With GGA-PBEsol, we obtain for ScMn4Al8 (I4/mmm) (+1.5% uniaxial strain along [100]) a cell length c of 4.857 angstrom, a density of 4.350 g cm⁻³, an average distance from each atom to its closest neighbor of 2.545 angstrom, a d_min(Al–first shell) of 2.492 angstrom, a first-shell Al bond distance (max.) of 3.141 angstrom and a mean transverse strain ε_trans of -0.265 %. Experimentally, unstrained ScMn4Al8 (I4/mmm) has a = 8.773, c = 5.063 Å (diffraction).
With r2SCAN meta-GGA, we obtain for CuGa8Y2 (P4/mmm) (uniaxial strain ∥ [100]: +0.5%) a cell length c of 10.89 angstrom, a density of 6.564 g cm⁻³, an average distance from each atom to its closest neighbor of 2.755 angstrom, a d_min(Cu–first shell) of 2.520 angstrom, a first-shell Cu bond distance (max.) of 2.530 angstrom and a mean transverse strain ε_trans of -0.122 %.
Calculations on GaLu2O6Sc (P-6m2) (uniaxial strain ∥ [1-100]: +3%) with DFT-LDA yield a cell length c of 11.65 angstrom, a density of 7.602 g cm⁻³, an average distance from each atom to its closest neighbor of 2.011 angstrom, a d_min(Ga–first shell) of 1.862 angstrom, a first-shell Ga bond distance (max.) of 2.036 angstrom and a mean transverse strain ε_trans of -1.013 %.
With GGA-PBEsol, we obtain for C11b Si2W (uniaxial strain ∥ [100]: -1%) a cell length c of 7.829 angstrom, a density of 9.990 g cm⁻³, an average distance from each atom to its closest neighbor of 2.596 angstrom, a d_min(Si–first shell) of 2.593 angstrom, a first-shell Si bond distance (max.) of 2.618 angstrom and a mean transverse strain ε_trans of 0.198 %. When unstrained Si2W (MoSi2 type, I4/mmm) is measured, a = 3.212, c = 7.835 Å. When unstrained Si2W (tetragonal, I4/mmm) is measured, the density is 9.87 g/cm³ (theoretical density).
Calculations on CaCN2 (R-3m) (-1% biaxial strain in the (0001) plane) with GGA-PBEsol yield a cell length c of 14.86 angstrom, a density of 2.358 g cm⁻³, an average distance from each atom to its closest neighbor of 1.534 angstrom, a d_min(C–first shell) of 1.234 angstrom, a first-shell C bond distance (max.) of 1.234 angstrom and a relative change in the (0001) interplanar spacing of 0.541 %. In experiments on unstrained CaCN2 (CsCl2I type, R-3m), a = 3.67, c = 14.85 Å. In experiments on unstrained CaCN2 (trigonal, R-3m), the density is 2.29 g/cm³ (293 K).
Calculations on beta-Li3N (P63/mmc) (+2.25% equibiaxial strain in (10-10)) with DFT-LDA yield a cell length c of 6.298 angstrom, a density of 1.752 g cm⁻³, an average distance from each atom to its closest neighbor of 2.026 angstrom, a d_min(Li–first shell) of 1.986 angstrom, a first-shell Li bond distance (max.) of 2.316 angstrom and a relative change in the (10-10) interplanar spacing of -0.986 %. Experiment gives unstrained Li3N (P6/mmm) a density of 1.28 g/cm³. Experiment gives unstrained Li3N (P63/mmc) a = 3.552, c = 6.31 Å (experimental value quoted from Beister et al. 1988).
Calculations on MgGePBi (R3m) (+1.6% uniaxial strain along [1-100]) with GGA-PBE (remark: doubtful: the k-mesh, or the interpolation on it, may be too coarse) yield a cell length c of 27.92 angstrom and a mean transverse strain ε_trans of -0.173 %.
Calculations on Hf3O8Zr (P-4m2) (+0.75% equibiaxial strain in (100)) with GGA-PBEsol yield a cell length c of 10.36 angstrom, a density of 9.524 g cm⁻³, an average distance from each atom to its closest neighbor of 2.059 angstrom, a d_min(Zr–first shell) of 2.063 angstrom, a first-shell Zr bond distance (max.) of 2.075 angstrom and a relative change in the (100) interplanar spacing of -0.583 %.
With GGA-PBEsol, we obtain for CdHgO2 (P4/mmm) (uniaxial strain ∥ [100]: +0.75%) a cell length c of 4.755 angstrom, a density of 10.46 g cm⁻³, an average distance from each atom to its closest neighbor of 2.377 angstrom, a d_min(Cd–first shell) of 2.377 angstrom, a first-shell Cd bond distance (max.) of 2.400 angstrom and a mean transverse strain ε_trans of -0.294 %.
With GGA-PBE, we obtain for HfO8Si2Zr (I-4m2) (uniaxial strain ∥ [100]: -2.4%) a cell length c of 6.066 angstrom, a density of 5.753 g cm⁻³, an average distance from each atom to its closest neighbor of 1.711 angstrom, a d_min(Zr–first shell) of 2.091 angstrom, a first-shell Zr bond distance (max.) of 2.315 angstrom and a mean transverse strain ε_trans of 0.462 %.
Calculations on NiCuAl (P3m1) (+3.6% biaxial strain in the (10-10) plane) with GGA-PBEsol yield a cell length c of 6.176 angstrom, a density of 6.606 g cm⁻³, an average distance from each atom to its closest neighbor of 2.493 angstrom, a d_min(Cu–first shell) of 2.553 angstrom, a first-shell Cu bond distance (max.) of 2.743 angstrom and a relative change in the (10-10) interplanar spacing of -3.359 %.
With GGA-PBEsol, we obtain for BaCuGaP2 (I-4m2) (uniaxial strain ∥ [100]: +0.5%) a cell length c of 12.98 angstrom, a density of 5.591 g cm⁻³, an average distance from each atom to its closest neighbor of 2.598 angstrom, a d_min(Ga–first shell) of 2.424 angstrom and a first-shell Ga bond distance (max.) of 2.431 angstrom.
Calculations on Be12Ta (I4/mmm) (+3% equibiaxial strain in (100)) with GGA-PBEsol yield a cell length c of 4.325 angstrom, a density of 4.056 g cm⁻³, an average distance from each atom to its closest neighbor of 2.195 angstrom, a d_min(Ta–first shell) of 2.549 angstrom, a first-shell Ta bond distance (max.) of 2.831 angstrom and a relative change in the (100) interplanar spacing of -0.497 %. In the lab, unstrained Be12Ta (I4/mmm) shows a density of 4.1 g/cm³. In the lab, unstrained Be12Ta (ThMn12 type, I4/mmm) shows a = 7.334, c = 4.267 Å.
With PBE+D3(BJ), we obtain for AsLiO3 (R3m) (remark: doubtful) a cell length c of 8.038 angstrom.
With GGA-PBEsol, we obtain for BaBi2Mn2 (I4/mmm) (+1.2% equibiaxial strain in (100)) a cell length c of 14.32 angstrom, a density of 7.981 g cm⁻³, an average distance from each atom to its closest neighbor of 2.936 angstrom, a d_min(Mn–first shell) of 2.758 angstrom, a first-shell Mn bond distance (max.) of 3.109 angstrom and a relative change in the (100) interplanar spacing of -0.849 %. Experimentally, unstrained BaBi2Mn2 (ThCr2Si2-type tetragonal, I4/mmm) has a = 4.49, c = 14.687 Å (300 K, powder XRD).
Calculations on C12CdMg (P6/mmm) with GGA-PBEsol (remark: doubtful) yield a cell length c of 10.29 angstrom.
Calculations on Si3Sn3V10 (P-62m) (-1.2% equibiaxial strain in (10-10)) with r2SCAN meta-GGA yield a cell length c of 4.966 angstrom, a density of 6.687 g cm⁻³, an average distance from each atom to its closest neighbor of 2.457 angstrom, a d_min(Sn–first shell) of 2.609 angstrom, a first-shell Sn bond distance (max.) of 2.925 angstrom and a relative change in the (10-10) interplanar spacing of 0.986 %.
With GGA-PBEsol, we obtain for Au5Na (P6/mmm) (remark: doubtful) a cell length c of 4.518 angstrom.
With GGA-PBE, we obtain for CaCdF4 (P4/mmm) (-1.6% equibiaxial strain in (100)) a cell length c of 5.406 angstrom, a density of 4.645 g cm⁻³, an average distance from each atom to its closest neighbor of 2.347 angstrom, a d_min(F–first shell) of 2.347 angstrom, a first-shell F bond distance (max.) of 2.388 angstrom and a relative change in the (100) interplanar spacing of 1.681 %.
Calculations on CoFe5NiPt (P4/mmm) (uniaxial strain ∥ [010]: +1.6%) with GGA-PBEsol yield a cell length c of 7.233 angstrom, a density of 10.48 g cm⁻³, an average distance from each atom to its closest neighbor of 2.473 angstrom, a d_min(Pt–first shell) of 2.547 angstrom, a first-shell Pt bond distance (max.) of 2.651 angstrom and a mean transverse strain ε_trans of -0.716 %.
Calculations on As5Ga2In3 (I-4m2) (-0.5% equibiaxial strain in (100)) with GGA-PBE yield a cell length c of 29.98 angstrom, a density of 5.272 g cm⁻³, an average distance from each atom to its closest neighbor of 2.585 angstrom, a d_min(Ga–first shell) of 2.520 angstrom, a first-shell Ga bond distance (max.) of 2.533 angstrom and a relative change in the (100) interplanar spacing of 0.327 %.
Calculations on wurtzite CuH (-1% equibiaxial strain in (10-10)) with GGA-PBEsol yield a cell length c of 4.454 angstrom, a density of 6.930 g cm⁻³, an average distance from each atom to its closest neighbor of 1.713 angstrom, a d_min(H–first shell) of 1.713 angstrom, a first-shell H bond distance (max.) of 1.717 angstrom and a relative change in the (10-10) interplanar spacing of 1.292 %. Experiment gives unstrained CuH (wurtzite, P63mc) a = 2.899, c = 4.623 Å and a density of 6.39 g/cm³.
Calculations on Cd5S4Se (R3m) (+1.6% equibiaxial strain in (10-10)) with GGA-PBEsol yield a cell length c of 51.81 angstrom, a density of 4.949 g cm⁻³, an average distance from each atom to its closest neighbor of 2.548 angstrom, a d_min(Se–first shell) of 2.613 angstrom, a first-shell Se bond distance (max.) of 2.651 angstrom and a relative change in the (10-10) interplanar spacing of -1.778 %.
Calculations on wurtzite SZn (P63mc) (+2% equibiaxial strain in (10-10)) with GGA-PBE yield a cell length c of 6.434 angstrom, a density of 3.908 g cm⁻³, an average distance from each atom to its closest neighbor of 2.365 angstrom, a d_min(Zn–first shell) of 2.365 angstrom, a first-shell Zn bond distance (max.) of 2.393 angstrom and a relative change in the (10-10) interplanar spacing of -1.496 %. Experimentally, unstrained SZn (wurtzite 2H, P63mc) has a density of 4.09 g/cm³ (X-ray density). Experimentally, unstrained SZn (wurtzite, P63mc) has a = 3.814, c = 6.257 Å.
Calculations on CoNiSi4 (P4/mmm) (uniaxial strain ∥ [100]: -2.25%) with GGA-PBE yield a cell length c of 5.448 angstrom, a density of 4.937 g cm⁻³, an average distance from each atom to its closest neighbor of 2.313 angstrom, a d_min(Si–first shell) of 2.304 angstrom, a first-shell Si bond distance (max.) of 2.810 angstrom and a mean transverse strain ε_trans of 0.750 %.
Calculations on Co2Fe3Ni (P4/mmm) (-0.5% equibiaxial strain in (100)) with GGA-PBE yield a cell length c of 8.320 angstrom, a density of 8.230 g cm⁻³, an average distance from each atom to its closest neighbor of 2.464 angstrom, a d_min(Ni–first shell) of 2.468 angstrom, a first-shell Ni bond distance (max.) of 2.909 angstrom and a relative change in the (100) interplanar spacing of 0.878 %.
With GGA-PBEsol, we obtain for C2VWZr (R3m) (remark: doubtful) a cell length c of 21.71 angstrom and an average distance from the Zr site to its 3 nearest neighbors of 2.223 angstrom.
Calculations on Bi3SbTe6 (R3m) (-0.5% biaxial strain in the (001) plane) with PBE+D3(BJ) yield a cell length c of 60.70 angstrom, a density of 7.639 g cm⁻³, an average distance from each atom to its closest neighbor of 3.079 angstrom, a d_min(Sb–first shell) of 3.014 angstrom, a first-shell Sb bond distance (max.) of 3.158 angstrom and a relative change in the (001) interplanar spacing of 0.570 %.
With GGA-PBE, we obtain for CuNaO (I4/mmm) (-4.5% equibiaxial strain in (100)) a cell length c of 4.533 angstrom, a density of 3.826 g cm⁻³, an average distance from each atom to its closest neighbor of 1.992 angstrom, a d_min(Cu–first shell) of 1.844 angstrom, a first-shell Cu bond distance (max.) of 1.848 angstrom and a relative change in the (100) interplanar spacing of 3.760 %. Experiment gives unstrained CuNaO (I4/mmm) a = 8.87, c = 4.67 Å (diffraction).
With GGA-PBE, we obtain for delafossite CuO2Pr (uniaxial strain ∥ [1-100]: +2%) a cell length c of 17.05 angstrom, a density of 5.610 g cm⁻³, an average distance from each atom to its closest neighbor of 1.964 angstrom, a d_min(O–first shell) of 1.822 angstrom, a first-shell O bond distance (max.) of 1.822 angstrom and a mean transverse strain ε_trans of -0.571 %. Experimentally, unstrained CuO2Pr (R-3m) has a = 3.752, c = 17.086 Å (powder XRD).
Calculations on Al5CoNi4 (P4/mmm) (uniaxial strain ∥ [100]: +1%) with GGA-PBEsol yield a cell length c of 14.32 angstrom, a density of 6.100 g cm⁻³, an average distance from each atom to its closest neighbor of 2.472 angstrom, a d_min(Al–first shell) of 2.461 angstrom, a first-shell Al bond distance (max.) of 2.482 angstrom and a mean transverse strain ε_trans of -0.357 %.
With GGA-PBE, we obtain for B2BaGa2 (I4/mmm) (remark: doubtful) a cell length c of 11.43 angstrom.